TiVCu3Cd3 (space group P4mm), on the lattice of TiVCu3In3 by PBEsol -> D(E) averaged from about 0.2 eV below to about 0.2 eV above E_F 0.858 states/eV per atom, near-E_F spin polarization -13.68 %, highest spin magnetic moment among all atomic sites 1.028 μ_B
orthorhombic C2 Li3 Si1 (space group Imm2) by PBE -> conduction-band effective mass 0.86 m0
defect chalcopyrite mercury thiogallate, +1.5% biaxial strain in the (001) plane by PBEsol -> static ε_r 11.8
AgNbS3 (space group R3), R3 order with 75% unlike pairs by PBE (remark: doubtful: it includes the strain energy of another functional's geometry) -> ΔE relative to the R3c configuration -25.54 meV atom⁻¹
orthorhombic Cd2 Hg1 S3 (space group Imm2), -1.5% biaxial strain in the (001) plane by Stillinger-Weber (force field) -> lowest q = 0 optical phonon frequency ν_opt (minus sign if imaginary) 85.71 cm-1
ScGaAl2N4 (space group Pm), +1.5% biaxial strain in the (010) plane by PBEsol -> atomic volume 11.8 Å³ per atom
2H-tungsten diselenide by r2SCAN+D3(BJ)-ATM -> atomic volume 20.8 Å³ per atom; vs observed: volume = 20.26 Å³/atom (diffraction)
VPt2Se6 (space group C2/m), -4.5% biaxial strain in the (001) plane by PBE+D3(BJ) -> cell parameter a 18.20 Å, lattice constant b 3.494 Å, unit-cell parameter c 5.488 Å, ρ_calc 8.707 g/cm^3, mean nearest-neighbour (NN) spacing 2.495 Å, minimum first-shell coordination distance d_min of Pt 2.493 Å
hexagonal Au2 Bi1 Sn1 (space group P-6m2) by r2SCAN -> D(E) averaged from about 0.2 eV below to about 0.2 eV above E_F 0.408 states/eV per atom
trigonal Cd1 Pb2 Te3 (space group P-3m1) by PBE (remark: doubtful: the gap is so narrow that the bands may be crossed or inverted) -> calculated lowest direct band-gap energy E_dir 0.790 eV
rhombohedral Pd1 Sb2 Sn1 (space group R3m) by LDA -> E_form 0.06 eV atom⁻¹
BaSrHfTiO6 (space group F-43m), -1.6% biaxial strain in the (001) plane by PBEsol -> ρ_calc 7.053 g/cm^3, mean nearest-neighbour (NN) spacing 2.130 Å, minimum first-shell coordination distance d_min of Sr 2.811 Å, d_max from Sr to its first coordination shell 2.848 Å, out-of-plane strain ε_⊥ for the (001) orientation 0.947 %
tetragonal Fe2 Pd1 Ru1 (space group P4/mmm), at 2 GPa by PBEsol (remark: doubtful) -> D(E) averaged from about 0.4 eV below to about 0.4 eV above E_F 1.243 states/eV per atom, highest spin magnetic moment among all atomic sites 2.812 μ_B
rock-salt TiC (space group Fm-3m) by LDA -> D(E) averaged from about 0.2 eV below to about 0.2 eV above E_F 0.149 states/eV per atom, G_VRH 198.2 GPa, Young's modulus (Voigt–Reuss–Hill average) 482.8 GPa, C11 596.5 GPa, C12 129.9 GPa, C44 177.7 GPa; vs observed: shear modulus = 186 GPa (single crystal, 298 K), Young's modulus = 430 GPa (whisker), C11 = 513 GPa (halite, single crystal), C12 = 113 GPa (cubic, single crystal, 298 K), C44 = 175 GPa (cubic, single crystal, 298 K)
trigonal C2 Ge2 Pb1 Si3 (space group P3m1) by PBEsol -> E_form 0.15 eV atom⁻¹
tetragonal bismuth oxyselenide (Bi2O2Se) (space group I4/mmm), +0.8% biaxial strain in the (110) plane by PBEsol -> energy difference ΔE with respect to the unstrained lattice 1.075 meV atom⁻¹, ⟨σ_∥⟩ (tension positive) 1.324 GPa
monoclinic magnesium metavanadate (MgV2O6) (space group C2/m), +0.8% uniaxial strain along [100] by PBEsol -> direction-averaged hole mass m_h (harmonic mean) 3.268 m0, energy difference ΔE with respect to the unstrained lattice 0.024 meV atom⁻¹, σ (uniaxial, tension positive) 0.236 GPa
orthorhombic Cl1 Cs1 I2 Sn1 (space group Pmmm) by PBE (remark: without LO-TO splitting) -> ω_max(Γ) 111 cm-1
orthorhombic Ge2 Hf1 O8 Si1 (space group Pmmm), at 7.5 GPa by r2SCAN -> conduction-band effective mass 0.42 m0
orthorhombic Ga2 Nb1 Ti1 (space group Pmmm) by SevenNet-l3i5 (machine-learned potential) -> lowest q = 0 optical phonon frequency ν_opt (minus sign if imaginary) 59.50 cm-1
zirconium disulfide (ZrS2), isolated sheet, +1.5% uniaxial strain along a shortest lattice vector by PET-OMAD-S+D3(BJ) (machine-learned potential) (remark: without LO-TO splitting) -> ω_max(Γ) 340 cm-1
ZrMoS4, sheet, +3.6% biaxial strain in its plane by PBE -> energy difference ΔE with respect to the unstrained lattice 32.06 meV atom⁻¹, average in-plane stress (tensile positive) 4.013 N/m
orthorhombic ordered Zr0.5Ti0.5O2 (space group Pnc2) by LDA (remark: doubtful) -> direction-averaged hole mass m_h (harmonic mean) 2.918 m0
cubic As1 Co1 Zr1 (space group F-43m) by WC -> calculated lowest direct band-gap energy E_dir 1.924 eV